Computed values

With AM05, we obtain for rhombohedral ordered Mg0.8Zn0.2S (space group R3m, #160) a volume of 22.0 Å³/atom.
With r2SCAN, we obtain for monoclinic ordered FeAl0.5Ga1.5 (space group C2, #5) a volume of 13.5 Å³/atom.
With HSE06, we obtain for orthorhombic HfTi2Fe3Al6 (space group Imm2, #44) a volume of 13.6 Å³/atom.
Calculations on orthorhombic ordered Rb0.5Li2.5H2At (space group C222, #21) with HSE06 yield a volume of 18.3 Å³/atom.
Calculations on hexagonal ordered Sn0.5Ge0.5 (space group P6_3mc, #186) (-1% uniaxial strain along [0001]) with mBEEF yield a volume of 28.8 Å³/atom.
With PBEsol, we obtain for monoclinic Sc2CrN3 (space group C2/m, #12) a volume of 10.2 Å³/atom.
Calculations on tetragonal ordered In0.4Al0.6P (space group I-4m2, #119) (at 3 GPa) with PBE0 yield a volume of 21.7 Å³/atom.
With LAK, we obtain for trigonal ordered Si0.5Ge0.5 (space group P3m1, #156) a volume of 22.1 Å³/atom.
With PET-OMAD-S+D3(BJ) (machine-learned potential), we obtain for 3C-SiC (space group F-43m) a volume of 10.2 Å³/atom. Experimentally, it has a volume of 10.35 Å³/atom (diffraction).
With GFN1-xTB (tight binding), we obtain for In2PAs (space group R3m) (+1% biaxial strain in the (0001) plane) a volume of 27.6 Å³/atom.
Calculations on tetragonal CaRuIrSi2 (space group I-4m2, #119) with PBEsol yield a volume of 16.5 Å³/atom.
Calculations on NiAs-type titanium(II) sulfide (-1.6% biaxial strain in the (10-10) plane) with r2SCAN+rVV10 yield a volume of 14.5 Å³/atom. In experiments on unstrained TiS (P63/mmc), the volume is 15.18 Å³/atom (diffraction).